{"compound": "chalcopyrite AgAlSe₂", "method": "DFT-r2SCAN", "lowest optical phonon at the zone centre (negative if imaginary) [cm⁻¹]": 27.80}
{"compound": "Hf₂Si₃C₃Sn₂", "space_group": "R3m", "method": "DFT (LDA)", "volume [Å³ per atom]": 15.7}
{"compound": "In2Ga2PAs3", "space_group": "Cm", "method": "DFT-PBE", "remark": "doubtful: it includes the strain energy of another functional's geometry", "formation energy [eV per atom]": -0.25}
{"compound": "InGaN₂", "space_group": "P3m1", "method": "DFT-PBEsol", "lattice constant a [Å]": 3.354, "lattice constant c [Å]": 5.500, "density [g/cm³]": 6.587, "mean distance to the nearest neighbour [Å]": 1.993, "shortest distance from In to its first shell of neighbours [Å]": 2.103, "longest distance from In to its first shell of neighbours [Å]": 2.171}
{"compound": "VNb₃N₄", "space_group": "R3̄m", "system": "at 8 GPa", "method": "DFT-PBE", "change in volume [%]": -2.452}
{"compound": "Ru₂Rh₃CoAl₆", "space_group": "Pmmm", "method": "MACE-MPA-0 (machine-learned potential)", "volume [Å³ per atom]": 13.2}
{"compound": "NiMo", "space_group": "Pm3̄m", "system": "lattice parameters set to NiFe values", "method": "vdW-DF-cx", "magnetic moment [μB per atom]": 0.00}
{"compound": "Ti₂BiAlO₆", "space_group": "P4/mmm", "method": "DFT-r2SCAN", "volume [Å³ per atom]": 11.9}
{"compound": "MgFeO2", "space_group": "R-3m", "system": "+3% uniaxial strain along [1-100], other dimensions held", "method": "DFT-PBE", "mean distance to the nearest neighbour [Å]": 2.131, "shortest distance from Mg to its first shell of neighbours [Å]": 2.111, "longest distance from Mg to its first shell of neighbours [Å]": 2.148}
{"compound": "LiMgHBr₂", "space_group": "P2/m", "method": "DFT-PBEsol", "electron effective mass [electron masses]": 0.52}
{"compound": "KLaBiTaO₆", "space_group": "P4mm", "method": "HSE06@PBE", "calculated band gap [eV]": 2.99}
{"compound": "NiBi₂PbO₆", "space_group": "R3", "method": "DFT-PBEsol", "density [g/cm³]": 9.514, "mean distance to the nearest neighbour [Å]": 2.115, "lattice constant a [Å]": 5.768, "lattice constant c [Å]": 14.17, "mean distance from the Pb site to its 6 nearest neighbours [Å]": 2.214}
{"compound": "BaSrHf₂O₆", "space_group": "P4/mmm", "system": "at 9 GPa", "method": "DFT-r2SCAN", "volume [Å³ per atom]": 13.5}
{"compound": "Ga₄AlN₅", "space_group": "I4̄m2", "system": "biaxially strained by +1.5% in the (100) plane, cell otherwise fixed", "method": "DFT-PBE", "hole mass (harmonic mean over directions) [m_e]": 0.388, "energy relative to the unstrained cell [meV/atom]": 6.639, "mean in-plane stress, positive in tension [GPa]": 6.125}
{"compound": "M'-YTaO4", "space_group": "P2/c", "system": "started as Pc", "method": "DFT-PBE", "remark": "doubtful: it includes the strain energy of another functional's geometry", "formation energy [eV per atom]": -3.34, "experiment": "formation enthalpy = -2067 kJ/mol, or -3.571 eV/atom (M' monoclinic, powder, 298 K, oxide melt solution calorimetry with literature oxide enthalpies)"}
{"compound": "Ga₄Al₂P₃Sb₃", "space_group": "Pmm2", "method": "DFT (LDA)", "formation energy [eV per atom]": -0.23}
{"compound": "WMoSe₄", "space_group": "Pmma", "method": "PBE+D3(BJ)", "lattice constant a [Å]": 12.74, "lattice constant b [Å]": 3.277, "lattice constant c [Å]": 5.677, "density [g/cm³]": 8.346, "mean distance to the nearest neighbour [Å]": 2.529, "shortest distance from W to its first shell of neighbours [Å]": 2.527}
{"compound": "HgSO4", "space_group": "F-43m", "method": "DFT (LDA)", "calculated smallest direct gap [eV]": 1.546}
{"compound": "Nb6TlIn", "space_group": "Pm-3", "method": "DFT-PBEsol", "density of states within about 0.2 eV of the Fermi level [states/eV per atom]": 1.503}
{"compound": "Al₃NPSb", "space_group": "P3m1", "system": "[112̄0] axis strained uniaxially by +1.5%", "method": "DFT (LDA)", "volume [Å³ per atom]": 18.9}
{"compound": "CaFe₂O₄", "space_group": "Cmcm", "system": "[001] axis strained uniaxially by +2%", "method": "DFT-PBEsol", "lattice constant a [Å]": 3.041, "lattice constant b [Å]": 9.536, "lattice constant c [Å]": 9.927, "density [g/cm³]": 4.979, "mean distance to the nearest neighbour [Å]": 2.001, "shortest distance from O to its first shell of neighbours [Å]": 1.906, "experiment": "unstrained CaFe2O4 (Pnma): density = 4.68 g/cm³"}
{"compound": "B82 Ni₂In", "method": "SCAN", "remark": "doubtful: it includes the strain energy of another functional's geometry", "formation energy [eV per atom]": 0.01}
{"compound": "Ce₄AuPdCu₂", "space_group": "Pmmm", "system": "at 4 GPa", "method": "DFT-PBE", "density of states within about 0.2 eV of the Fermi level [states/eV per atom]": 2.088}
{"compound": "FePt", "space_group": "Imm2", "method": "MACE-MPA-0 (machine-learned potential)", "volume [Å³ per atom]": 14.1, "experiment": "FePt (P4/mmm): volume = 13.80 Å³/atom (diffraction)"}